{"formula": "Ni2Al5", "sg": "C2/m", "case": "(100) surface, 4.4 Å film", "xc": "PBEsol", "density of states within about 0.2 eV of the Fermi level [states/eV per atom]": 0.584}
{"formula": "ordered In0.5Ga0.5AlO3", "sg": "Cm, #8", "case": "Pb_{In}, 1 in 4", "xc": "PBEsol", "lattice constant a [Å]": 12.36, "lattice constant b [Å]": 3.082, "lattice constant c [Å]": 5.941, "mean distance from the doped site to its 6 nearest neighbours [Å]": 2.284, "change in volume per atom [%]": 1.522}
{"formula": "SrSnP(100) slab", "sg": "P4/nmm, #129", "case": "8.6 Å film", "xc": "r²SCAN", "density of states within about 0.2 eV of the Fermi level [states/eV per atom]": 0.331}
{"formula": "LiCdO2(11-20) slab", "sg": "R-3m, #166", "case": "8.0 Å film", "xc": "vdW-DF-C09", "remark": "doubtful: it includes the strain energy of another functional's geometry", "surface energy [J/m2]": 1.34}
{"formula": "SnSi2O6", "sg": "C222, #21", "xc": "MACE-MPA-0+D3(BJ) (machine-learned potential)", "energy of formation [eV/atom]": -2.47}
{"formula": "ordered Sc0.5In0.5N", "sg": "Pmn21, #31", "xc": "PBE0+D3(BJ)", "calculated widest gap near the Fermi level [eV]": 3.179, "calculated gap between filled and empty levels [eV]": 3.179}
{"formula": "BNbO4", "sg": "I41/amd", "xc": "HSE06@PBE", "calculated band gap [eV]": 4.96}
{"formula": "CaF2-type cobalt disilicide(111) slab", "case": "9.2 Å film", "xc": "revPBE", "work function [eV]": 5.08, "expt.": "CoSi2 (Fm-3m): work function 4.77 eV (photoemission in ultrahigh vacuum)"}
{"formula": "Ni2CuSn", "sg": "Ama2", "xc": "MACE-MPA-0 (machine-learned potential)", "lowest optical phonon at the zone centre (negative if imaginary) [cm⁻¹]": 81.61}
{"formula": "In2TeS", "case": "sheet", "xc": "PBEsol", "remark": "doubtful: the cell and its end members may not have kept one structure", "energy of mixing from InTe and InS as such sheets [meV/atom]": 11.62}
{"formula": "ordered Mg0.75Zn0.25O(11-20) slab", "sg": "R-3m, #166", "case": "6.0 Å film", "xc": "LDA", "electron affinity [eV]": 3.78}
{"formula": "beta-silicon nitride", "case": "Ga_{Si}, 1 in 12", "xc": "PBE", "remark": "doubtful", "net spin moment of the cell [μB]": 0.364, "largest spin moment on one atom [μB]": 0.147}
{"formula": "Fe2VSe4", "sg": "C2/m", "xc": "rev-vdW-DF2", "net moment [μB/atom]": 0.88}
{"formula": "marcasite-type osmium diantimonide", "case": "Nb_{Os}, 1 in 8", "xc": "PBEsol", "remark": "doubtful: the moment doesn't fit the electron count, so bands are partly filled on this k-mesh", "net spin moment of the cell [μB]": 0.852, "largest spin moment on one atom [μB]": 0.391}
{"formula": "rhombohedral perovskite BiAlO3(11-20) slab", "case": "10.8 Å film", "xc": "HSE06@PBE", "calculated band gap [eV]": 3.56}
{"formula": "chalcopyrite silver aluminium selenide(110) slab", "case": "10.4 Å film", "xc": "HSE06@PBE", "calculated smallest direct gap [eV]": 2.700, "expt.": "bulk AgAlSe2 (I-42d): band gap 2.7 eV (powder, diffuse reflectance)"}
{"formula": "Bi2Sb6SeS5Te6", "sg": "Pm", "xc": "PBE+D3(BJ)", "mean electron mass [m_e]": 0.16}
{"formula": "ordered InAs0.5P0.5", "sg": "P-4m2, #115", "case": "Sb_{As}, 1 in 8", "xc": "PBEsol+D3(BJ)", "remark": "doubtful: it includes the strain energy of another functional's geometry", "substitution energy [eV]": 0.52}
{"formula": "ordered Ta0.5Nb0.5C(11-20) slab", "sg": "R-3m, #166", "case": "9.4 Å film", "xc": "LDA", "density of states within about 0.2 eV of the Fermi level [states/eV per atom]": 0.396}
{"formula": "GST(100) slab", "sg": "P-1, #2", "case": "10.2 Å film", "xc": "LAK", "calculated smallest direct gap [eV]": 0.412, "expt.": "bulk Ge2Sb2Te5 (hexagonal, P-3m1): optical gap 0.5 eV"}
{"formula": "TiNbSi4", "sg": "F222", "xc": "SevenNet-0 (machine-learned potential)", "energy of formation [eV/atom]": -0.59}
{"formula": "Sb4Se3Te3", "sg": "C2/m", "xc": "SevenNet-l3i5 (machine-learned potential)", "energy of formation [eV/atom]": -0.20}
{"formula": "PbFCl-type BaFI", "xc": "PBEsol", "volume [Å³/atom]": 28.0, "expt.": "volume 28.74 Å³/atom (diffraction)"}
{"formula": "MnAl12", "sg": "Im-3", "xc": "MACE-MPA-0 (machine-learned potential)", "volume [Å³/atom]": 15.7}
{"formula": "delafossite PdCoO2(11-20) slab", "sg": "R-3m, #166", "case": "5.7 Å film", "xc": "PBE", "surface energy [J/m2]": 1.47}
{"formula": "chromium tantalate(100) slab", "sg": "Pmn21, #31", "case": "4.5 Å film", "xc": "PBEsol", "largest spin moment on one atom [μB]": 2.309}
{"formula": "Mn3Sn", "sg": "P63/mmc", "xc": "CHGNet 0.3.0 (machine-learned potential)", "volume [Å³/atom]": 14.9}
{"formula": "RbTl3Ga4Se4Te4", "sg": "C222, #21", "xc": "LDA", "remark": "doubtful: it includes the strain energy of another functional's geometry", "energy of mixing from TlGaSeTe and RbGaSeTe in the Fmmm structure [meV/atom]": 0.672}
{"formula": "tetragonal WO3", "sg": "P4/ncc", "xc": "LDA", "calculated widest gap near the Fermi level [eV]": 1.004, "calculated gap between filled and empty levels [eV]": 1.004, "expt.": "WO3 (P21/c): band gap 2.7 eV"}
{"formula": "yttrium chromite", "sg": "Pnma, #62", "xc": "PBE", "remark": "not the ground state", "net moment [μB/atom]": 0.60}
{"formula": "hcp cobalt(0001) slab", "sg": "P63/mmc, #194", "case": "9.9 Å film", "xc": "MEAM (force field)", "surface energy [J/m2]": 2.10, "expt.": "Co (β (HCP), P63/mmc): mean surface energy 2.1 J/m²"}
{"formula": "ScAlCl6", "sg": "R-3, #148", "case": "Ge_{Al}, 1 in 4", "xc": "PBE", "lattice constant a [Å]": 6.262, "lattice constant c [Å]": 16.76, "mean distance from the doped site to its 6 nearest neighbours [Å]": 2.480, "change in volume per atom [%]": 1.660}